First-principles data

PBE predicts that monoclinic Cu1 K1 O4 Sc2 (space group C2/m) (pressure: 8 GPa) has a calculated band gap of 2.65 eV.
r2SCAN+rVV10 gives monoclinic ordered SnS1.5Se0.5 (space group Cm) a calculated band gap of 0.98 eV.
PBE gives an atomically thin sheet of ordered Hf0.5Zr0.5Se3 a calculated band gap of 0.18 eV.
In experiments on Cd0.25Zn0.75O (alloy, P63mc), the band gap is 2.46 eV (film, near-band-edge luminescence). HSE06@PBE gives trigonal ordered Cd0.25Zn0.75O (space group P3m1) a calculated band gap of 1.72 eV.
HSE06@PBE gives cubic sodium hydride (NaH) (space group Fm-3m) (-1% equibiaxial strain in (001)) a calculated band gap of 4.87 eV.
GLLB-SC predicts that tetragonal N2 Sr2 Zn1 (space group I4/mmm) (+1% equibiaxial strain in (100)) has a calculated band gap of 2.25 eV.
HSE06@PBE gives lithium niobate-type zinc metagermanate (-2% equibiaxial strain in (0001)) a calculated band gap of 3.68 eV.
GLLB-SC predicts that Ge3Si3N8 (space group P-6) (+3.6% biaxial strain in the (0001) plane) has a calculated band gap of 3.58 eV.
PBE+D3 gives tetragonal ordered Ge0.5Si2.5N4 (space group I-4) ((001) in-plane biaxial strain of +3%, no out-of-plane cell relaxation) a calculated band gap of 3.25 eV.
vdW-DF-cx predicts that monoclinic tetrachlorotitanium (TiCl4) (space group P2/c) has a calculated band gap of 2.41 eV.
HSE06 predicts that trigonal S3 Se1 Ta1 W1 (space group P3m1) has a calculated band gap of 0.00 eV.
HSE06 predicts that rhombohedral Al1 Bi1 Fe2 O6 (space group R3) has a calculated band gap of 2.64 eV.
rSCAN gives tetragonal Al1 Zn2 Zr1 (space group P4/mmm) a calculated band gap of 0.00 eV.
r2SCAN gives AlIn2GaAs2Sb2 (space group Pmm2) a calculated band gap of 0.24 eV.
LDA predicts that CdZnO2 (space group Pmc21) has a calculated band gap of 0.00 eV.
In experiments on SrHfO3 (Pm-3m), the band gap is 6.1 eV (cubic perovskite). r2SCAN gives cubic SrHfO3 (space group Pm-3m) a calculated band gap of 4.26 eV.
r2SCAN predicts that tetragonal H4 Li2 Pt1 (space group I4/mmm) has a calculated band gap of 2.16 eV.
revPBE gives tetragonal Al1 Nb1 Ru2 (space group P4/mmm) a calculated band gap of 0.00 eV.
vdW-DF-cx predicts that trigonal Hf1 S1 Se3 V1 (space group P3m1) (FM) has a calculated band gap of 0.00 eV.
PBEsol predicts that Pb2BiNbO6 (space group Amm2) has a calculated band gap of 1.70 eV.
In experiments on AlAs (cubic, F-43m), the band gap is 2.16 eV (indirect). GW (G0W0 from PBE) gives wurtzite AlAs (space group P63mc) a calculated band gap of 2.37 eV.
LDA+SOC predicts that trigonal Al1 Ga1 N1 P1 (space group P3m1) has a calculated band gap of 0.00 eV.
HSE06@PBE predicts that orthorhombic Pt1 Rb2 S2 (space group Immm) (+1.5% equibiaxial strain in (001)) has a calculated band gap of 2.23 eV.
PBE gives magnesite (MgCO3) (space group R-3c) (+3.6% uniaxial strain along [11-20]) a calculated band gap of 4.98 eV.
PBE gives orthorhombic Bi3 Ga5 P2 (space group Imm2) (-3% equibiaxial strain in (100)) a calculated band gap of 0.00 eV.
PBE0@PBE gives orthorhombic Li2 Nb1 O6 Ta1 (space group Amm2) (pressure: 20 GPa) a calculated band gap of 5.96 eV.
LDA gives monoclinic Ge1 N4 Si2 (space group P2_1/m) (+1% axial strain in the [100] direction) a calculated band gap of 3.79 eV.
r2SCAN predicts that Ni2PAs (space group Amm2) has a calculated band gap of 0.00 eV.
LAK gives trigonal Al3 S1 Te2 (space group P-3m1) a calculated band gap of 0.00 eV.
LDA gives trigonal Bi1 Ge2 S5 Sb1 (space group P3m1) a calculated band gap of 0.44 eV.
As measured, TiAl3 (phase not stated) has a band gap of 0 eV (metallic, no gap). r2SCAN predicts that monoclinic titanium trialuminide (TiAl3) (space group C2/m) has a calculated band gap of 0.00 eV.
PBEsol+D3(BJ) predicts that monoclinic Cd1 Mg1 O3 Zn1 (space group Cm) (pressure: 12 GPa) has a calculated band gap of 0.90 eV.